Crystal & Space group & System & Method & Remark & Result & expt. \\
\hline
TaCu2Al & No. 99 & - & DFT-PBEsol & - & lowest optical phonon at the zone centre (negative if imaginary) 122.8 cm⁻¹ & - \\
Ag2CuIn4(110) surface & No. 12 & 8.1 Å slab & DFT-r2SCAN & - & density of states within about 0.2 eV of the Fermi level 0.469 states/eV per atom & - \\
HfS3 & P21/m & Cr substituting for S (site 2 of 3), 1 in 24 & vdW-DF & doubtful: the moment doesn't fit the electron count, so bands are partly filled on this k-mesh & net spin moment of the cell 4.658 μB; largest spin moment on one atom 3.778 μB & - \\
Ni7Ru & No. 187 & - & DFT-r2SCAN & - & calculated band gap 0.00 eV & - \\
monoclinic HfO2 & P21/c & Mg substituting for Hf, 25% Mg & DFT-PBEsol & - & net spin moment of the cell 2 μB; largest spin moment on one atom 0.537 μB & - \\
Al4PAsSb2(010) surface & No. 8 & 10.4 Å slab & DFT-HSE06 & - & calculated smallest direct gap 1.448 eV & - \\
LaB3O6 & C2/c & As substituting for O (site 1 of 3), 1 in 36 & DFT-HSE06 & - & substitution energy 7.74 eV & - \\
Au4In(100) surface & No. 87 & 9.9 Å slab & DFT-PBEsol & - & calculated band gap 0.00 eV & - \\
Ba2Sr2Ga12AlIn3 & No. 107 & - & DFT-PBEsol & doubtful & density of states within about 0.4 eV of the Fermi level 0.308 states/eV per atom & - \\
Ge5Si2C & Pm & neutral F interstitial, 32-atom cell, from the pure elements & DFT-r2SCAN & - & formation energy -1.84 eV & - \\
In3Ga5Se6S2 & Pm & neutral Se vacancy (site 5 of 6), 32-atom cell, from the pure elements & DFT (LDA) & doubtful: it includes the strain energy of another functional's geometry & formation energy 2.13 eV & - \\
Mg2NiGa3 & - & (010) thin film, ca. 8 Å thick, in the ordered crystal's own setting & DFT-HSE06 & - & calculated band gap 0.00 eV & - \\
V2Te3 & No. 12 & - & r2SCAN+D3(BJ) & - & mean spacing of the layers 7.147 Å & - \\
MnGeTe3 & No. 148 & 2D sheet, 2 monolayers & DFT-HSE06 & - & calculated band gap 0.00 eV & - \\
zircon-type YVO4 & - & Ni dopant on a vanadium site, on 1 of 8 sublattice sites & r2SCAN+rVV10 & - & net spin moment of the cell 5 μB; largest spin moment on one atom 2.193 μB & - \\
CrPt5 & No. 65 & - & PET-OMat-S (machine-learned potential) & - & shear modulus (Hill average) 78.50 GPa; Young's modulus (Hill average) 210.5 GPa; Poisson's ratio (Hill average) 0.341; longitudinal speed of sound in a polycrystal 4.148 km/s; transverse speed of sound in a polycrystal 2.040 km/s; elastic Debye temperature 276.1 K & - \\
AlTiSiN(11-20) surface & No. 186 & 4.2 Å slab & MACE-MPA-0 (machine-learned potential) & doubtful: the cells may differ in a second way, such as a distortion that only some of them made, so their differences needn't come from the stated change & surface energy 1.01 J/m2 & - \\
InGa5Sb6 & P3m1 & neutral Ga vacancy (site 5 of 5), 36-atom cell, from the pure elements & vdW-DF2 & doubtful & formation energy 1.69 eV & - \\
W2Se3Te & No. 10 & As dopant on a Te site, on 1 of 4 sublattice sites & DSH & - & calculated gap between filled and empty levels 0.000 eV & - \\
Pt4Pd5Zn4(110) surface & No. 87 & 6.8 Å slab & DFT-r2SCAN & - & density of states within about 0.2 eV of the Fermi level 0.528 states/eV per atom & - \\
MoIr3O8 & No. 148 & Cl dopant on an O site (next to 3 Ir), on 1 of 16 sublattice sites & SCAN & doubtful: it includes the strain energy of another functional's geometry & substitution energy 2.87 eV & - \\
Ge6S3Se2Te & Cm & P substituting for Se (site 2 of 2), 1 in 6 & DFT-HSE06 & - & calculated widest gap near the Fermi level 0.274 eV; calculated gap between filled and empty levels 0.000 eV & - \\
MoCo5PtAl & No. 38 & neutral Co-on-Mo antisite defect, 32-atom supercell & DFT-PBEsol & - & mean outward shift of the defect site's first shell of neighbours -0.035 Å; largest shift of a host atom 0.052 Å & - \\
Sc5Ru4Rh(101) surface & No. 123 & 9.3 Å slab & optB88-vdW & - & density of states within about 0.2 eV of the Fermi level 0.916 states/eV per atom & - \\
Mg2SiO4 & No. 36 & Pd dopant on a Si site, 16.7% Pd doping & AK13 & - & calculated gap between filled and empty levels 2.012 eV & - \\
K2PdNiH6 & P-3m1 & Cu substituting for Ni, 1 in 6 & DFT-PBEsol & - & substitution energy 0.84 eV & - \\
MnAu2Ag & I-4m2 & (100) surface, 4.0 Å film & TASK & doubtful & density of states within about 0.2 eV of the Fermi level 0.335 states/eV per atom; spin polarisation near the Fermi level 1.00 % & - \\
Li4GeO4 & No. 63 & - & rigid-ion Morse (force field) & - & volume 9.8 Å³/atom & volume 9.60 Å³/atom (diffraction) \\
SrCaAl4O8 & Imm2 & neutral Al interstitial, 42-atom cell & r2SCAN0 & - & calculated widest gap near the Fermi level 2.927 eV; calculated gap between filled and empty levels 2.738 eV; net spin moment of the cell 1 μB; largest spin moment on one atom 0.071 μB & - \\
GaAl2B2P4N & No. 44 & - & PET-MAD-S 1.6 (machine-learned potential) & - & formation energy -0.38 eV/atom & - \\
Sn3PtS8 & No. 164 & - & rVV10 & - & hole mass (harmonic mean over directions) 0.437 m_e; shear modulus (Hill average) 24.32 GPa; Young's modulus (Hill average) 60.91 GPa; elastic constant C11 133.9 GPa; elastic constant C12 36.40 GPa; elastic constant C13 19.91 GPa & - \\
Li4CdP2 & R-3m & neutral Li vacancy (6-fold site), 28-atom cell & DFT-PBEsol & doubtful & net spin moment of the cell 0.256 μB; largest spin moment on one atom 0.030 μB & - \\